We ran DFT-PBE on HfSSe (P2/m) (+2.25% biaxial strain in the (100) plane) and found that its calculated minimum direct band gap is 0.770 eV. When In₃GaSe₂S₂ (R3m, #160) is calculated with MACE-MPA-0+D3(BJ) (machine-learned potential), the Voigt–Reuss–Hill shear modulus is 18.98 GPa, the aggregate Young's modulus Y (VRH) is 47.60 GPa, the elastic constant C11 is 77.42 GPa, the elastic constant C12 is 29.85 GPa, the elastic constant C13 is 10.49 GPa and the elastic constant C33 is 48.36 GPa. When CuAu-type Ga₀.₅In₀.₅As (biaxially strained by -1% in the (001) plane) is calculated with DFT-r2SCAN, the atomic volume is 25.3 A^3/atom. When anatase HfO₂ is calculated with r2SCAN+D3(BJ), the heat of formation is -3.78 eV per atom. As measured, HfO2 (phase not stated) has a formation enthalpy of -271 kcal/mol (298 K). When HfZrGe₂O₈ (Amm2, #38) is calculated with MACE-MPA-0 (machine-learned potential) (remark: without LO-TO splitting), the maximum zone-center phonon frequency (no LO-TO splitting) is 776 cm-1. We ran r2SCAN+rVV10 on ordered SnS₀.₂₅Se₀.₇₅ (Pmmm, #47) (lattice parameters set to Cd₄SSe₃ values) (remark: doubtful: the gap is so narrow that the bands may be crossed or inverted) and found that its calculated minimum direct band gap is 0.189 eV. As measured, unstrained SnS0.25Se0.75 (alloy, Pnma) has a band gap of 0.94 eV (300 K). We ran PET-OMat-S (machine-learned potential) on AlVO₃ (R3c, #161) and found that its bulk modulus K is 210 GPa. We ran HSE06@PBE on trigonal Se (ε_biax = +1.6% in the (0001) plane, all other strains zero) and found that its calculated energy band gap is 1.10 eV. Experimentally, unstrained Se (P3121) has a band gap of 1.8 eV (298 K). We ran PET-OMAD-S (machine-learned potential) on CuGa (Pm-3m) and found that its heat of formation is 0.00 eV per atom. When ordered CoBr₁.₅I₀.₅ (P6̄m2, #187) is calculated with DFT (LDA), the heat of formation is -0.22 eV per atom. We ran DFT-r2SCAN on Sr₂TiRuO₆ (P4/mmm, #123) and found that its atomic volume is 12.0 A^3/atom. When K2TaNbO6 (P4mm) is calculated with DFT-r2SCAN (remark: doubtful), the effective mass of electrons is 0.44 m_0.